First-principles data

- Cd₂FeO₆, 2D sheet: DFT-HSE06 maximum local spin moment 3.181 Bohr magnetons
- SrCoAsO5 in C2: PBE+U maximum local spin moment 2.930 Bohr magnetons
- CuO₄W in P1̄, +1% strain along the [010] axis, no transverse cell relaxation: DFT-PBE maximum local spin moment 0.610 Bohr magnetons, energy relative to the unstrained structure 0.659 meV/atom, uniaxial tensile stress (negative in compression) 2.236 GPa; vs lab value: unstrained CuO4W (triclinic cuproscheelite, P-1): ordered moment = 0.67 μB (for Cu)
- F₃Li₂MnO in C2/m: PBE+U maximum local spin moment 3.900 Bohr magnetons
- Cu₅Ni₄Pt in P4/mmm: rev-vdW-DF2 maximum local spin moment 0.263 Bohr magnetons
- VS2, sheet, on the lattice of MoS2: HSEsol maximum local spin moment 1.121 Bohr magnetons
- calcite-type CMnO₃: DFT-PBEsol maximum local spin moment 4.450 Bohr magnetons; vs lab value: ordered moment = 5 μB (calcite, for Mn)
- Ca₂Co₂O₆Sr in I4/mmm: DFT-r2SCAN maximum local spin moment 2.710 Bohr magnetons
- R-phase BiFeO₃: rSCAN (remark: not the ground state) maximum local spin moment 4.122 Bohr magnetons; vs lab value: ordered moment = 4.11 μB (rhombohedrally distorted perovskite, single crystal, for Fe)
- MnSe in R3̄m, biaxial ε_∥ = -0.75%, (0001) plane: AM05+U maximum local spin moment 4.460 Bohr magnetons
- CrF₅Sc in Immm: RPBE maximum local spin moment 3.737 Bohr magnetons
- Sr2CuTeO6 in I4/m: DFT-HSE06 maximum local spin moment 0.770 Bohr magnetons; vs lab value: ordered moment = 0.69 μB (tetragonal double perovskite, powder, for Cu, 1.5 K, neutron diffraction)